DFT results

HSE06@PBE predicts that the (0001) GaAlO3 surface (space group No. 148) (d_slab = 4.4 Å) has a conduction band minimum below the vacuum level of 2.64 eV.
CHGNet 0.3.0 (machine-learned potential) predicts that the (10-10) Mg6S3Te2Se surface (space group No. 157) (d_slab = 6.4 Å) has a γ_surf of 0.31 J/m^2.
PET-MAD-S 1.6 (machine-learned potential) predicts that a sulfur-on-arsenic substitution (S_{As}) in Mg2AsCl (space group No. 156) (biaxially strained by -1.2% in the ordered crystal's own (0001) plane, 1 out of 9) has a substitutional energy of -1.20 eV.
PET-OMAD-S (machine-learned potential) gives In3Ga2P2As3 (space group R3m) an atomic volume of 24.9 Å3/atom.
HSE06@PBE gives the (110) surface of zinc-blende GaP (space group F-43m) (7.8 Å film) a theoretical bandgap energy of 1.96 eV. In experiments on bulk GaP (zincblende, F-43m), the band gap is 2.25 eV (300 K).
optB86b-vdW gives a chlorine-on-selenium substitution (Cl_{Se}) in HfSn2S5Se (space group No. 156) (site fraction 1/4) (remark: doubtful: it includes the strain energy of another functional's geometry) a substitutional energy of -0.87 eV.
MACE-MPA-0 (machine-learned potential) gives GeSc2TeS3 (space group No. 44) (remark: doubtful: the cell and its end members may not have kept one structure) an energy of mixing ΔE_mix (reference states: GeSc2Te4 and GeSc2S4, both in space group I-4m2) of 90.01 meV atom⁻¹.
DFT (PBE) predicts that a nitrogen-on-oxygen substitution (N_{O}) (site 2 of 2) in In3GaO6 (space group No. 146) (site fraction 1/24) (remark: doubtful) has a substitutional energy of 4.86 eV.
DFT (LDA) gives the (100) surface of Co3Pd (space group Imm2) (3.9 Å film) (remark: doubtful: it includes the strain energy of another functional's geometry) a γ_surf of 3.06 J/m^2.
DFT (PBE) gives the (10-10) NiAl surface (space group No. 166) (d_slab = 4.7 Å) a near-Fermi-level density of states (DOS, window half-width ≈ 0.2 eV) of 0.601 states/eV per atom.
DFT (r2SCAN) predicts that the (001) surface of rock-salt ZrN (space group Fm-3m) (20.5 Å film) has a near-Fermi-level density of states (DOS, window half-width ≈ 0.2 eV) of 0.342 states/eV per atom.
revPBE+D3(BJ) predicts that a nanosheet of BiTeI (space group No. 156) (2L) (remark: doubtful) has a conduction band minimum below the vacuum level of 3.62 eV.
DFT (PBE) predicts that the (10-10) NiAs-type CrSb surface (d_slab = 13.7 Å) has a magnetic moment per atom of 1.42 μB/atom.
DFT (PBE) predicts that the (010) surface of AuAg (space group Pmmn) (12.1 Å film) has a near-Fermi-level density of states (DOS, window half-width ≈ 0.2 eV) of 0.318 states/eV per atom.
PBE0 gives HfTiO4 (space group No. 47) a theoretical bandgap energy of 4.14 eV. In experiments on HfTiO4 (orthorhombic, Pbcn), the optical gap is 3.42 eV (film, as deposited, indirect allowed transition, XPS Hf:Ti 0.48:0.52, optical absorption).
DFT (r2SCAN) predicts that the (11-20) CsCrS2 surface (space group No. 166) (d_slab = 7.3 Å) has a γ_surf of 0.40 J/m^2.
DFT (PBEsol) predicts that Cd2SeTe (space group No. 156) has an atomic volume of 31.1 Å3/atom.
DFT (PBEsol) gives a mercury-on-gallium substitution (Hg_{Ga}) (next to 3 As and 1 Sb) in CuPt-ordered Ga2AsSb (site fraction 1/14) (remark: doubtful) a near-Fermi-level density of states (DOS, window half-width ≈ 0.4 eV) of 0.135 states/eV per atom.
DFT (PBE) predicts that HfZr4TaNbN7 (space group No. 8) has a mass density of 9.312 g/cc, an average nearest-neighbor distance of 2.237 angstrom, a unit-cell edge length a of 10.61 angstrom, a b of 3.204 angstrom, a unit-cell edge length c of 9.644 angstrom and a lattice angle β of the conventional cell of 95.55 degrees.
r²SCAN+SOC predicts that the (110) TaWMo2 surface (space group No. 225) (d_slab = 9.0 Å) (remark: doubtful: it includes the strain energy of another functional's geometry) has a γ_surf of 3.12 J/m^2.
DFT (LDA) gives the (100) surface of Y2O2Te (space group I4/mmm) (3.9 Å film) (remark: doubtful: it includes the strain energy of another functional's geometry) a γ_surf of 1.07 J/m^2.
DFT (LDA) gives HfZrTi2Nb2N6 (space group No. 5) (remark: doubtful: it includes the strain energy of another functional's geometry) an energy of mixing ΔE_mix (reference states: ZrTiNbN3 and HfTiNbN3, both in space group Imm2) of 0.187 meV atom⁻¹.
DFT (PBEsol) predicts that AlFe3Co2Ni2 (space group I4mm) has an atomic volume of 11.1 Å3/atom.
DFT (r2SCAN) gives the (010) SnGeTe2 surface (space group No. 8) (d_slab = 8.6 Å) an ionization potential (IP) of 4.57 eV.
HSE06@PBE gives the (010) Ga2Al2P3As surface (space group No. 8) (d_slab = 9.8 Å) a conduction band minimum below the vacuum level of 4.20 eV.
PBE+D3(BJ) predicts that TiPBr (space group No. 156) has a unit-cell edge length a of 3.491 angstrom and a unit-cell edge length c of 5.893 angstrom.
DFT (LDA) predicts that a (110) film of Cu (about 9 Å thick, with Pd for the outermost Cu) has a work function of 5.19 eV.
DFT (r2SCAN) predicts that the (001) rock-salt HfN surface (space group No. 225) (d_slab = 4.5 Å) (remark: doubtful: it includes the strain energy of another functional's geometry) has a γ_surf of 1.66 J/m^2.
DFT (LDA) predicts that a (101)-oriented film of Hf2Si (roughly 10 Å in thickness, outermost Si sites occupied by Ga) has a near-Fermi-level density of states (DOS, window half-width ≈ 0.2 eV) of 0.795 states/eV per atom.
DFT (PBEsol) gives Mo2CoS4 (space group No. 12) a shortest interatomic distance of 2.267 angstrom.
r²SCAN+D3(BJ)-ATM predicts that zinc-blende HgSe (space group No. 216) has a bulk modulus B of 52 GPa. Experimentally, it has a bulk modulus of 50 GPa.
DFT (PBE) predicts that TaW (space group No. 65) has a near-Fermi-level density of states (DOS, window half-width ≈ 0.2 eV) of 0.678 states/eV per atom and a mean Fermi velocity ⟨vF⟩ of 6.951 10⁵ m/s.